DFT results

Within DFT (LDA), a Sn substitutional on As (Sn_As) in LiAsF6 [R-3] (substitution level 1/4) is found to have a total spin moment per cell of 1 μ_B and a max. atomic spin moment m_s of 0.094 μ_B.
Experimentally, Ag (Fm-3m) has a work function of 4.26 eV (pure bulk). 4H-Ag(0001) (4.7 Å thick film) was studied in DFT-PBEsol (remark: doubtful: the k-mesh, or the interpolation on it, may be too coarse), where its work function Φ equals 4.54 eV.
2H-AgCoO2(11-20) (5.7 Å thick film) was studied in DFT (LDA), where its work function Φ equals 4.67 eV.
In experiments on CdS (P63mc), the electron affinity is 4.8 eV (single crystal, photoemission). The (11-20) surface of wurtzite CdS [P63mc] (6.2 Å film) was studied in HSE06@PBE, where its electron affinity (EA) equals 3.76 eV.